Calculated properties

Within r2SCAN+rVV10, Ti2WMoS10 (Pmn21) (temperature: 300) is found to have a mean lattice thermal conductivity with one isotope of each element at 300 K by the Boltzmann equation in r2SCAN of 10.52 W/(m K), a share of the heat-carrying phonons' scattering that is by four-phonon collisions at 300 K by the Boltzmann equation in r2SCAN of 17 % and a free path beyond which half of the heat is carried at 300 K by the Boltzmann equation in r2SCAN of 46.1 nm. Rb3TbF6 (I4/m) was studied in r2SCAN meta-GGA, where its electronic permittivity equals 2.01, its lowest optical vibration at Γ equals -59 cm⁻¹ and its highest vibration at Γ, with the longitudinal shift equals 481 cm⁻¹. Within HSE06 hybrid DFT, Tl3AlF6 (Fm-3m) is found to have a theoretical band gap of 4.82 eV. Within r2SCAN meta-GGA, NaBF4 (Pmn21) is found to have a density of 2.57 g/cm³, an energy above competing phases of 8 meV/atom and a cohesive energy of 4.97 eV/atom. In experiments on NaBF4 (ferruccite, Cmcm), the density is 2.511 g/cm³ (calculated from unit cell, X-ray density). Within r2SCAN, of the electrons alone, at long wavelengths, Cs2BiReO6 (P-1) is found to have a refractive index of 1.733 and a birefringence of 0.100. YScCF2 (R-3m) was studied in r2SCAN+rVV10, where its net magnetic moment equals 0.00 μB per atom. LiTiNbN3 (Imm2) was studied in r2SCAN meta-GGA, where its volume equals 9.7 Å³ per atom. Within r2SCAN meta-GGA, CsZnSb(SO4)3 (P63) is found to have a formation energy of -1.55 eV per atom. NbTeI (R3m) was studied in r2SCAN+rVV10 with independent particles and G0W0's gap, where its electronic permittivity by independent particles equals 13.35 and its spread of the onset of absorption between polarisations equals 0.08 eV. Sr3WO4F4 (I-42m) was studied in r2SCAN meta-GGA, where its net magnetic moment equals 0.00 μB per atom. Within HSE06 hybrid DFT, Hg3SiF6 (R-3) is found to have a theoretical least direct gap of 3.38 eV. SrIBr (Pnma) was studied in r2SCAN+rVV10, where its formation energy equals -2.21 eV per atom. Within HSE06 hybrid DFT, LiMgSb (P63mc) is found to have a theoretical band gap of 1.60 eV. Within HSE06+D3, Sb2S2ICl (Pmc21) is found to have a net magnetic moment of 0.00 μB per atom. Li2TiTe3 (C2/m) was studied in r2SCAN meta-GGA, where its density equals 4.98 g/cm³, its energy above competing phases equals 62 meV/atom and its cohesive energy equals 3.39 eV/atom. Within PET-OMat, quasi-harmonic to first order (on a structure that the potential relaxed and DFT didn't), LuRu2Si2 (I4/mmm) is found to have a mean linear thermal expansion at 300 K by a learned potential of 8.2 10⁻⁶/K, a mean linear thermal expansion from 300 to 1000 K by a learned potential of 8.8 10⁻⁶/K, a mean Grüneisen parameter at 300 K by a learned potential of 1.73, a thermal expansion along a at 300 K by a learned potential of 4.1 10⁻⁶/K, a thermal expansion along b at 300 K by a learned potential of 4.1 10⁻⁶/K and a thermal expansion along c at 300 K by a learned potential of 16.3 10⁻⁶/K. Pb2OBr2 (Ibam) was studied in HSE06 hybrid DFT, where its theoretical least direct gap equals 3.49 eV. beta-PbO was studied in an optimally tuned hybrid (PBE-based, with a spin-orbit correction), where its theoretical excess of the least direct gap over the band gap, by the optimally tuned hybrid equals 0.29 eV. Within anisotropic Eliashberg theory in r2SCAN, BaPtSi3 (I4mm) is found to have a superconducting temperature by anisotropic Eliashberg theory in r2SCAN of 2.4 K. When it is measured, the superconducting temperature is 2.25 K (on a polycrystal). Within r2SCAN+rVV10, KCu4P2 (R-3m) is found to have a volume of 16.2 Å³ per atom. Within r2SCAN+U, Li3CrF6 (Fm-3m) is found to have a volume of 11.0 Å³ per atom. Tl2IBr (R-3m) was studied in r2SCAN meta-GGA, where its electronic permittivity by r2SCAN equals 5.20. cubic double perovskite Sr2AlNbO6 was studied in r2SCAN meta-GGA, where its volume equals 11.8 Å³ per atom. Within r2SCAN meta-GGA, Hg8Sb3O4F15 (P1) is found to have a theoretical Kane energy of the transition across the least direct gap of 2.17 eV. Within a learned potential, harmonic, on a structure that the potential relaxed and DFT didn't, Pd3AuTl2Se (P4/nmm) is found to have a lowest optical phonon at Γ (negative if imaginary) by a learned potential of 28 cm⁻¹, a highest phonon at Γ without the LO shift by a learned potential of 184 cm⁻¹, a lowest phonon among the waves that double the cell (negative if imaginary) by a learned potential of 5 cm⁻¹, a most imaginary phonon (negative, or 0 if there is none) by a learned potential of 0 cm⁻¹, a top of the phonon spectrum by a learned potential of 197 cm⁻¹ and a mean phonon frequency by a learned potential of 102 cm⁻¹. Within r2SCAN+rVV10, Sn2TeCl2 (R-3m) is found to have a density of 4.78 g/cm³, an energy above competing phases of 89 meV/atom and a cohesive energy of 3.17 eV/atom. Within r2SCAN meta-GGA, LiZnGa (P63/mmc) is found to have a formation energy of -0.23 eV per atom. Within r2SCAN+rVV10, Ba2ReO5(CN) (Pm) is found to have a theoretical least direct gap of 3.08 eV. Ba2TaO4 (I4/mmm) was studied in r2SCAN meta-GGA, where its density equals 7.70 g/cm³, its cohesive energy equals 6.39 eV/atom and its states at Fermi level equals 0.29 per eV per atom. Rb2AuBrF8 (Immm) was studied in G₀W₀@r2SCAN (with r2SCAN's spin-orbit coupling added), where its theoretical least direct gap by G0W0 with spin-orbit coupling equals 6.29 eV and its theoretical excess of the least direct gap over the band gap by G0W0 with spin-orbit coupling equals 0.03 eV. VW4 (I4/m) was studied in time-dependent LDA, where its main peak of electron energy loss by TDDFT equals 25.2 eV. TiOF2 (P4/mmm) was studied in vdW-DF3-opt2, where its net magnetic moment equals 0.00 μB per atom.